Calculated properties

| Crystal | Symmetry | System | Method | Remark | Result | expt. |
|---|---|---|---|---|---|---|
| FeCo<sub>5</sub> | - | (010) film, about 10 Å thick | PBEsol+DMFT | - | largest paramagnetic-state d-shell local moment at long times 1.763 μB; max. instantaneous d moment 2.355 μB | - |
| Y2SiSe | R-3m | (11-20) surface, 10.1 Å film | r²SCAN | - | calculated bandgap energy 0.0 eV | - |
| VIr<sub>2</sub> (101) | I4<sub>1</sub>/amd | 11.2 Å film | PBEsol | - | surface energy per unit area 3.5 J/m² | - |
| Sr2Ir4GeSb3 | P-4m2 | neutral Sb vacancy (4-fold site), 30-atom cell, from the pure elements | r²SCAN+SOC | doubtful: it includes the strain energy of another functional's geometry | ΔE<sub>f</sub> 1.8 eV | - |
| LaSmN<sub>2</sub> | P4/mmm | - | r²SCAN+SOC | doubtful: the cells may be in different spin or electronic states, so their differences needn't come from the stated change | density of electronic states g(E) within roughly 0.4 eV on either side of the Fermi level 0.596 states/eV per atom | - |
| V3C2 | R-3c | (0001) surface, 9.1 Å film | PBEsol | - | density of electronic states g(E) within roughly 0.2 eV on either side of the Fermi level 0.899 states/eV per atom | - |
| Ti<sub>2</sub>TaGe<sub>6</sub> | C222 | Si-for-Ge substitution (next to 5 Ge, 1 Ta and 4 Ti), 1 in 24 | r²SCAN | - | density of electronic states g(E) within roughly 0.4 eV on either side of the Fermi level 0.322 states/eV per atom | - |
| Fe<sub>3</sub>Te<sub>8</sub> | R-3 | Mn-for-Fe substitution, 1 in 9 | PBEsol | doubtful | spin polarisation near the Fermi level -27.75 % | - |
| CoSn<sub>2</sub> (100) | I4/mcm | 12.6 Å film | PET-OMat-S (machine-learned potential) | - | surface energy per unit area 0.7 J/m² | - |
| Mg<sub>3</sub>SiO | Imma | - | HSE06 | doubtful: it includes the strain energy of another functional's geometry | formation enthalpy -1.1 eV per atom | - |
| ordered Ga<sub>0.5</sub>Al<sub>0.5</sub>As<sub>0.5</sub>Sb<sub>0.5</sub> (100) | Pmm2 | 10.5 Å film | PBEsol | - | calculated bandgap energy 0.3 eV | - |
| ordered TaWS<sub>1.5</sub>Se<sub>2.5</sub> | P3m1 | neutral S-on-W antisite (site 2 of 2), 36-atom cell | optB88-vdW | - | density of electronic states g(E) within roughly 0.4 eV on either side of the Fermi level 0.423 states/eV per atom | - |
| Ca2HfZrSb4 | P2/m | neutral Hf-on-Zr antisite, 32-atom cell | WC | - | density of electronic states g(E) within roughly 0.4 eV on either side of the Fermi level 0.268 states/eV per atom | - |
| ε-TaN | P-62m | Zn-for-Ta substitution (6-fold site), 1 in 18 | r²SCAN | - | ΔE<sub>sub</sub> 3.9 eV | - |
| HfCrAl<sub>6</sub> | P4/mmm | neutral Cr-on-Hf antisite, 32-atom cell, from the pure elements | PBEsol | doubtful | ΔE<sub>f</sub> 1.5 eV | - |
| CuClI | P-1 | - | HISS | - | calculated bandgap energy 0.0 eV | - |
| Fe<sub>2</sub>Co<sub>2</sub>PtNi<sub>3</sub> | Pmm2 | - | r²SCAN | - | density of electronic states g(E) within roughly 0.4 eV on either side of the Fermi level 0.602 states/eV per atom; spin polarisation near the Fermi level -56.59 %; highest spin moment of any atom 3.250 μB | - |
| ordered SrS<sub>0.8</sub>Se<sub>0.2</sub> (100) | C2/m | 12.3 Å film | HSE06 | - | surface energy per unit area 1.1 J/m² | - |
| MnGaGe | I4/mmm | neutral Mn interstitial, 30-atom cell | PBEsol | - | density of electronic states g(E) within roughly 0.4 eV on either side of the Fermi level 0.624 states/eV per atom; spin polarisation near the Fermi level -46.02 %; M<sub>tot</sub> per cell 16.61 μB; highest spin moment of any atom 1.798 μB | - |
| LaPd2Ga | P63/mmc | (10-10) surface, 7.6 Å film | PBEsol | - | electron work function 3.4 eV | - |
| AgSnInSe<sub>3</sub> (010) | Cmcm | 13.4 Å film | HISS | - | calculated bandgap energy 1.9 eV | - |
| MgY<sub>3</sub>N (10-10) | R-3c | 3.9 Å film | r²SCAN+D3(BJ) | - | surface energy per unit area 1.3 J/m² | - |
| SeS | P2<sub>1</sub>2<sub>1</sub>2<sub>1</sub> | Sb-for-S substitution (site 2 of 2), 1 in 16 | r²SCAN+D3(BJ) | - | calculated largest eigenvalue gap in the neighborhood of the Fermi level 0.857 eV; calculated HOMO-LUMO gap 0.313 eV | - |
| ZnAs<sub>2</sub> | P2<sub>1</sub>/c | - | PBE0 | - | calculated largest eigenvalue gap in the neighborhood of the Fermi level 1.621 eV; calculated HOMO-LUMO gap 1.621 eV | band gap = 0.98 eV (300 K, exciton line in transmission plus binding energy) |
| Mg2Rh | I4/mmm | - | SevenNet-l3i5 (machine-learned potential) | - | average volume per atom 17 Å3/atom | - |
| polar orthorhombic HfO<sub>2</sub> (110) | Pca2<sub>1</sub> | 10.9 Å film | PBEsol | - | surface energy per unit area 1.6 J/m² | - |
| Ta4Nb5 | I4/mmm | (100) surface, 19.7 Å film | HSE06 | - | calculated bandgap energy 0.0 eV | - |
| Sr<sub>3</sub>Au<sub>2</sub>Sn | P4/mmm | - | PET-OMat-S (machine-learned potential) | - | single-crystal elastic constant C44 19.33 GPa; Poisson's ratio from the Hill-averaged bulk and shear moduli 0.319; polycrystalline longitudinal sound velocity 2.721 km/s; isotropic aggregate V<sub>S</sub> 1.404 km/s; Debye temperature (elastic) 150.6 K | - |
| ThCu<sub>2</sub>P<sub>2</sub> (11-20) | P-3m1 | 7.9 Å film | SevenNet-l3i5 (machine-learned potential) | - | surface energy per unit area 0.9 J/m² | - |
| Nb<sub>3</sub>N | Pnma | - | HSE06 | doubtful: it includes the strain energy of another functional's geometry | formation enthalpy -0.7 eV per atom | - |
| ordered Cd<sub>0.5</sub>Zn<sub>0.5</sub>S (100) | P-4m2 | 13.8 Å film | LDA | - | electron affinity 4.2 eV | - |
| ZnNbF6 | P312 | - | r²SCAN | - | a 4.954 Å; unit cell dimension c 4.797 Å | - |